Ge3Si5 (Amm2), -1.6% uniaxial strain along [010] by r²SCAN → strain energy 2.794 meV/atom, tension-positive uniaxial stress -2.670 GPa
Ni3CoSi8 (R-3m, no. 166), ε_[100] = +2%, uniaxial by LDA → density of states within about 0.4 eV of the Fermi energy 0.216 states/eV per atom, strain energy 2.602 meV/atom, tension-positive uniaxial stress 3.612 GPa
Sc2InGaO6 (R3), +3% uniaxial strain along [1-100] by r2SCAN+D3(BJ) (remark: without LO-TO splitting) → highest Γ-point phonon frequency 647 cm⁻¹
SnSi5C6 (P3m1, no. 156), ε_[0001] = -3%, uniaxial by GFN1-xTB (tight binding) → volume 11.4 A^3/atom
TiSe2 (titanium(IV) selenide), free-standing 2D crystal, -3% in-plane biaxial strain by GFN1-xTB (tight binding) → lowest zone-center optical phonon frequency (negative if imaginary) 145.6 cm⁻¹
WMoO2S2 (P-6m2) by LDA → density of states within about 0.2 eV of the Fermi energy 0.116 states/eV per atom
InGa4AlSb6 (R3) by r2SCAN+D4 (remark: doubtful: the gap is so narrow that the bands may be inverted) → hole conductivity effective mass (directional harmonic mean) 0.084 m0
SrKI3 (P4/mbm, no. 127) by PBE+D3+SOC → theoretical bandgap energy 3.28 eV
Ga3AlN2Sb2 (Cm, no. 8) by GGA-PBEsol → volume 18.0 A^3/atom
HfNb7N8 (Cmmm) by PET-OMAD-S (machine-learned potential) → volume 10.6 A^3/atom
HfSSe, free-standing 2D crystal by LDA+SOC → E_vac − E_VBM 5.70 eV
CdMg5O6 (C2/m, no. 12), lattice fixed to that of Mg5ZnO6 by GGA-PBE → nearest-neighbor distance averaged over all atoms 2.086 angstrom, average Cd-site bond length (6 nearest neighbors) 2.258 angstrom
cubic barium titanium oxide (Pm-3m, no. 221), (110) biaxial strain, ε = -4.5% by GLLB-SC → electron effective mass 0.66 m0; vs experimental value: unstrained BaTiO3 (phase not stated): electron mass = 10 m_e (smallest effective mass, slightly oxygen-deficient)
TiC (titanium(IV) carbide) (P-6m2, no. 187) by WC → density of states within about 0.2 eV of the Fermi energy 0.206 states/eV per atom, mean magnitude of the group velocity on the Fermi surface 2.583 10⁵ m/s
AlMoWNi (F-43m, no. 216) by LDA → ΔHf 0.08 eV atom⁻¹
InLi (Pm-3m, no. 221) by PET-OMat-S (machine-learned potential) → volume 19.8 A^3/atom; vs experimental value: InLi (Fd-3m): volume = 19.53 Å³/atom (diffraction)
CuAgIn5Sn (P4mm), at 1 GPa by r²SCAN → relative change in volume ΔV/V0 -1.908 %
RuGe (Pm-3m, no. 221), ε_[001] = +2.4%, uniaxial by GGA-PBE → strain energy 7.894 meV/atom, tension-positive uniaxial stress 7.263 GPa
GeBiGaTe4 (I-4m2, no. 119) by GGA-PBE → volume 31.1 A^3/atom
WNb2Mo3Co7 (R3m) by SevenNet-l3i5 (machine-learned potential) → lowest zone-center optical phonon frequency (negative if imaginary) 72.81 cm⁻¹
wurtzite ZnS (P63mc) by GGA-PBE → theoretical Eg^dir 2.290 eV; vs experimental value: band gap = 3.91 eV (2H, 2 K, gap at Gamma)
NaBa4Bi3O (I4/mcm), +3% uniaxial strain along [001], other dimensions held by GGA-PBEsol (remark: doubtful: the gap is so narrow that the bands may be inverted) → hole conductivity effective mass (directional harmonic mean) 0.551 m0
HfSc2SrO6 (Imm2, no. 44) by HSEsol → theoretical bandgap energy 5.51 eV
Sn2Hf4SiGeO16 (P-4m2, no. 115) by HSE06@PBE → theoretical bandgap energy 5.00 eV